Calculated properties

crystal, space group, experimental value, method, result
Ba2PdF6 (barium palladium fluoride), I4/mmm, -, r²SCAN, volumetric mass density 5.801 g/cm³; average nearest-neighbor distance 2.314 angstrom; a-axis length 4.362 angstrom; cell length c 14.90 angstrom; average distance from the Pd site to its 6 nearest neighbors 2.121 angstrom
magnesia, Fm-3m, "density = 3.6 g/cm³ (periclase, 298 K), a = 4.212 Å (powder, 298 K, fine-grained sample, X-ray camera)", rev-vdW-DF2, volumetric mass density 3.558 g/cm³; average nearest-neighbor distance 2.111 angstrom; a-axis length 4.222 angstrom; average distance from the Mg site to its 2 nearest neighbors 2.111 angstrom
Sr4PBr5, C2/m, -, r²SCAN, volumetric mass density 3.610 g/cm³; average nearest-neighbor distance 3.069 angstrom; a-axis length 19.28 angstrom; b-axis lattice constant 4.490 angstrom; cell length c 8.683 angstrom; lattice angle β of the conventional cell 107.1 °
Sc2Co3Si (scandium cobalt silicide), P6_3/mmc, "a = 4.945, c = 7.91 Å", r²SCAN, volumetric mass density 6.140 g/cm³; average nearest-neighbor distance 2.477 angstrom; a-axis length 4.982 angstrom; average distance from the Sc site to its 16 nearest neighbors 2.865 angstrom
Pd3SnSSe4, P3m1, -, r2SCAN+rVV10, volumetric mass density 7.339 g/cm³; average nearest-neighbor distance 2.523 angstrom; a-axis length 3.760 angstrom; cell length c 14.53 angstrom; average distance from the Sn site to its 3 nearest neighbors 2.679 angstrom
Os-Co-Sn compound OsCoSn4, I422, -, PBEsol, volumetric mass density 10.78 g/cm³; average nearest-neighbor distance 2.752 angstrom; a-axis length 6.373 angstrom; cell length c 5.490 angstrom; average distance from the Os site to its 10 nearest neighbors 2.754 angstrom
Ca2LuAgTe4, P2/m, -, r²SCAN, volumetric mass density 5.966 g/cm³; average nearest-neighbor distance 3.078 angstrom; a-axis length 7.615 angstrom; b-axis lattice constant 4.416 angstrom; cell length c 7.673 angstrom; lattice angle β of the conventional cell 109.6 °
VTiSe3Te, Pm, -, r2SCAN+D3(BJ), volumetric mass density 5.700 g/cm³; average nearest-neighbor distance 2.538 angstrom; a-axis length 6.161 angstrom; b-axis lattice constant 3.481 angstrom; cell length c 6.294 angstrom; lattice angle β of the conventional cell 90.46 °